DFT results

crystal, symmetry, system, measured, functional, remark, result
TiSrO3, #99, at 20 GPa, "TiSrO3 (cubic perovskite, Pm-3m) at ambient pressure: band gap 3.2 eV", r2SCANh, -, calculated band gap 3.28 eV
ordered Ge0.5Si0.5O2, #82, -, -, GGA-PBEsol, without LO-TO splitting, highest phonon wavenumber at q = 0 (without LO–TO splitting) 997 1/cm
Sn2CuAgNi4, #166, -1.6% (0001) biaxial strain, -, GGA-PBE, -, strain component in the direction normal to (0001) 1.434 %
ordered Hf0.25Zr0.5Ti0.25O2, #38, -, -, MACE-MPA-0+D3(BJ) (machine-learned potential), -, ΔH_f -3.47 eV per atom
WSSe, #160, +0.75% (0001) biaxial strain, -, PBE+D3(BJ), -, strain energy 1.620 meV/atom; average in-plane stress (tensile positive) 1.936 GPa
hcp Ni, #194, -, "Ni (Fm-3m): volume 10.94 Å³/atom (293 K, diffraction)", r²SCAN, -, volume 10.6 Å³ per atom
Bi2Se, #164, -0.5% (0001) biaxial strain, -, DFT-LDA, -, electronic density of states near the Fermi level (within about 0.4 eV) 0.474 states/eV per atom
GaAlN2, Pmn21, +2.4% uniaxial strain along [100], -, GLLB-SC, -, hole eff. mass (directional harmonic avg.) 0.678 m0
GaMnHgF6, #150, -, -, PBE+U, -, volume 14.9 Å³ per atom
Ag2YBaO5, #123, -, -, GGA-PBE, -, ΔH_f -1.55 eV per atom
K3NbO8, I-42m, +2% biaxial strain in the (110) plane, unstrained K3NbO8 (I-42m): a = 6.803 Å (powder X-ray diffraction), GGA-PBEsol, -, unit-cell edge length a 6.806 angstrom; c-axis lattice parameter 7.920 angstrom; theoretical density 3.064 g/cc; average distance from each atom to its closest neighbor 1.828 angstrom; minimum first-shell distance around O 1.487 angstrom; longest O bond length in the first coordination shell 1.489 angstrom
Sb2B3N5, #42, -, -, GGA-PBE, -, electronic density of states near the Fermi level (within about 0.2 eV) 0.281 states/eV per atom
Ta2AgLiO6, #146, -1.5% (0001) biaxial strain, -, GGA-PBEsol, -, strain energy 4.080 meV/atom; average in-plane stress (tensile positive) -3.572 GPa
WTaTe4, -, "2D form, in-plane ε_xx = ε_yy = +1%", -, MS2, -, electronic density of states near the Fermi level (within about 0.2 eV) 0.635 states/eV per atom; strain energy 1.897 meV/atom; mean in-plane 2D stress (positive = tensile) 0.879 N/m
Zr2Sr2P3Cl3, #38, at 0.5 GPa, -, GGA-PBE, -, unit-cell edge length a 6.139 angstrom; b 6.218 angstrom; c-axis lattice parameter 12.90 angstrom; theoretical density 3.757 g/cc; average distance from each atom to its closest neighbor 2.664 angstrom; minimum first-shell distance around P 2.281 angstrom
ordered Ge0.125Si0.875, #146, -, -, TPSS, -, calculated band gap 0.00 eV
Mo2VSc, #10, +3% (010) biaxial strain, -, revPBE, -, electronic density of states near the Fermi level (within about 0.2 eV) 1.063 states/eV per atom; Fermi-surface average of v_F 3.473 10⁵ m/s; strain energy 15.20 meV/atom; average in-plane stress (tensile positive) 4.423 GPa
Al8Mn4Ca, #139, -, -, GGA-PBE, -, largest local spin magnetic moment μ_spin 1.880 Bohr magnetons
Sn2SiGe3, Cm, +1.5% uniaxial strain along [010], -, r²SCAN, -, electronic density of states near the Fermi level (within about 0.4 eV) 0.079 states/eV per atom; strain energy 1.767 meV/atom; uniaxial tensile stress (negative in compression) 1.550 GPa
B2 NiAl, Pm-3m, -, -, GGA-PBE, -, electronic density of states near the Fermi level (within about 0.2 eV) 0.431 states/eV per atom
ordered YSc0.5In0.5N2, #119, -, -, PET-MAD-S 1.6+D3(BJ) (machine-learned potential), without LO-TO splitting, highest phonon wavenumber at q = 0 (without LO–TO splitting) 471 1/cm
Ag8Cu7Al, P3m1, -1.5% uniaxial strain along [11-20], -, PET-OMat-S (machine-learned potential), -, volume 15.1 Å³ per atom
Li2ZrN2, P-3m1, +3% uniaxial strain along [11-20], -, GGA-PBEsol, -, strain energy 8.660 meV/atom; uniaxial tensile stress (negative in compression) 9.369 GPa
CoTi, #221, -, -, r²SCAN, -, net magnetization 0.45 Bohr magnetons per atom
CoFe, #166, -, CoFe (Pm-3m): saturation moment per atom 2.42 μB (ordered alloy), GGA-PBE, -, net magnetization 2.11 Bohr magnetons per atom
ScAl2BN4, P3m1, -, -, MACE-MPA-0 (machine-learned potential), -, ΔH_f -1.09 eV per atom
HgTe, #154, -, HgTe (F-43m): volume 33.70 Å³/atom (diffraction), GGA-PBE, -, volume 33.8 Å³ per atom
sphalerite (ZnS), -, -2% (001) biaxial strain, unstrained ZnS (F-43m): volume 19.09 Å³/atom (diffraction), PET-OMAD-S (machine-learned potential), -, volume 18.9 Å³ per atom
GeC3O8, #5, +4.5% (001) biaxial strain, -, r²SCAN, -, hole eff. mass (directional harmonic avg.) 2.059 m0; strain energy 18.00 meV/atom; average in-plane stress (tensile positive) 7.189 GPa
Mo2Se3S, -, sheet, -, GGA-PBEsol, doubtful, ionization potential (IP) 5.65 eV
ordered SnZr0.5Ti0.5O3, #25, +2% axial strain in the [001] direction, -, GGA-PBE, -, calculated E_g^dir 1.712 eV
Hf3CN2, P21/m, +2% biaxial strain in the (001) plane, -, r²SCAN, -, volume 12.1 Å³ per atom